1. FeSn2 in I4/mcm: WC magnetic moment per atom 0.5 Bohr magnetons per atom
2. MnRuRhGe in F-43m, #216, -3% biaxial strain in the (001) plane, other dimensions held: LDA magnetic moment per atom 1.0 Bohr magnetons per atom
3. UPdAs2 in P4/nmm, #129: LDA magnetic moment per atom 0.3 Bohr magnetons per atom
4. CoCu5 in Cmmm, at 5 GPa: AM05 magnetic moment per atom 0.2 Bohr magnetons per atom
5. H8Mn3P2O12 in P21/c, #14: r²SCAN (remark: not the ground state) magnetic moment per atom 0.6 Bohr magnetons per atom
6. CrZr2NbN4 in C2/m, #12: BLYP magnetic moment per atom 0.3 Bohr magnetons per atom
7. Mn2Ga2AlIn in Amm2, #38: PBEsol magnetic moment per atom 0.5 Bohr magnetons per atom
8. RbCrTe2O8 in P-3, #147: r²SCAN+SOC magnetic moment per atom 0.2 Bohr magnetons per atom
9. FeAg3F7 in Cmmm, #65: TPSS magnetic moment per atom 0.4 Bohr magnetons per atom
10. Sc6CrIr5 in Immm, #71: MVS magnetic moment per atom 0.3 Bohr magnetons per atom
11. HfTiBr6 in P-31m, #162, +4.5% biaxial strain in the (11-20) plane, other dimensions held: r²SCAN+D3(BJ) (remark: doubtful: the run may have ended in a false, metastable or unconverged electronic or spin state) magnetic moment per atom 0.1 Bohr magnetons per atom
12. FeIr3 in I4/mmm, #139: LDA+SOC magnetic moment per atom 0.5 Bohr magnetons per atom
13. FePt in R-3m, #166: rMS-RPBEl magnetic moment per atom 1.6 Bohr magnetons per atom [experiment: FePt (P4/mmm): saturation moment per atom 1.7 μB (magnetization)]
14. Ba3NiO4 in R-3c, +1% uniaxial strain along [0001]: PBEsol magnetic moment per atom 0.2 Bohr magnetons per atom
15. Fe2CoMn3 in P2/m, -1% biaxial strain in the (010) plane: r²SCAN (remark: doubtful) magnetic moment per atom 0.0 Bohr magnetons per atom
16. Hf2VS2Se4 in Cm, #8, on the lattice of Hf2TaS2Se4: rev-vdW-DF2 magnetic moment per atom 0.1 Bohr magnetons per atom
17. Pr2O2Se in P-3m1: r²SCAN magnetic moment per atom 0.8 Bohr magnetons per atom
18. ScMnPt4 in F-43m: r²SCAN magnetic moment per atom 0.8 Bohr magnetons per atom
19. LaErCu2Si2 in P-3m1, #164: HISS magnetic moment per atom 0.5 Bohr magnetons per atom
20. Co3Pd in Imm2, #44: r²SCAN magnetic moment per atom 1.5 Bohr magnetons per atom
21. RbMgCrCl6 in P312, #149, on the lattice of RbMgCrBr6: HSE06 magnetic moment per atom 0.3 Bohr magnetons per atom
22. Ba3SrFe2Se9 in P3m1, #156, at 3 GPa: PBEsol (remark: not the ground state) magnetic moment per atom 0.0 Bohr magnetons per atom
23. VSe in P63/mmc, #194, +1.6% uniaxial strain along [1-100]: TM (remark: not the ground state) magnetic moment per atom 1.4 Bohr magnetons per atom
24. NbCo4Pt in F-43m, #216: PBEsol magnetic moment per atom 0.7 Bohr magnetons per atom
25. CsRbMgCrH6 in P3m1, #156, spins alternating (10-11) planes: HSEsol magnetic moment per atom 0.0 Bohr magnetons per atom
26. MnPt2Ni3 in Pmmm, #47, at 4 GPa: r²SCAN (remark: doubtful: two programs disagree under PBEsol) magnetic moment per atom 1.2 Bohr magnetons per atom
27. CoSn in Pm-3m, #221, on the lattice of CoAl: r²SCAN+SOC (remark: doubtful) magnetic moment per atom 0.2 Bohr magnetons per atom
28. Pt5Ni in P4/mmm, #123, spins ferromagnetic: LDA (remark: doubtful) magnetic moment per atom 0.1 Bohr magnetons per atom
29. C10H6Cl2CuI4N2 in P-1: vdW-DF-C09 magnetic moment per atom 0.0 Bohr magnetons per atom
30. RuCuPtAl in F-43m, #216: r²SCAN+SOC (remark: doubtful) magnetic moment per atom 0.3 Bohr magnetons per atom
31. Co4PdCu in P-6, #174: optB88-vdW magnetic moment per atom 1.1 Bohr magnetons per atom
32. Rb3RhO4 in I4/mmm, #139: PBEsol magnetic moment per atom 0.2 Bohr magnetons per atom